Calculated properties

InSb [Pmna] by PET-MAD-S 1.6 (machine-learned potential) → volume 27.9 Å³ per atom; vs expt.: InSb (F-43m): volume 33.98 Å³/atom (diffraction)
Sc4C3 [I-43d], -2.4% biaxial strain in the (110) plane by r2SCAN-L → volume 12.9 Å³ per atom
caesium oxide [Pnma] by PBEsol → volume 29.8 Å³ per atom; vs expt.: Cs2O (R-3m): volume 33.10 Å³/atom (diffraction)
Ni3Au2CuSn2 [Pm] by r²SCAN → volume 14.9 Å³ per atom
Cd5Se4Te [R3m], -0.5% biaxial strain in the (11-20) plane by Stillinger-Weber (force field) → volume 28.7 Å³ per atom
monoclinic copper germanium sulfide by r²SCAN → volume 18.3 Å³ per atom
AsSb2Te4 [R-3m] by rVV10 → volume 32.1 Å³ per atom
HfCo6Ge6 [P6/mmm], (10-10) plane strained biaxially by -0.8% by PBEsol → volume 12.6 Å³ per atom